Computed values

Formula & Symmetry & Case & expt. & Method & Calculated band gap [eV] \\
\hline
LuNi5 & No. 191 & - & - & r2SCAN meta-GGA & 0.00 \\
MgTaNbO6 & No. 113 & - & - & HSE06 hybrid DFT & 3.87 \\
MgGeO3 & No. 8 & +1% uniaxial strain along [100], other dimensions held & unstrained MgGeO3 (Pbca): optical gap = 5.68 eV (polycrystal, 295 K, diffuse reflectance) & r2SCAN meta-GGA & 0.81 \\
In2GaPSb2 & No. 44 & +1.8% shear strain between [100] and [001] & - & DFT-LDA & 0.00 \\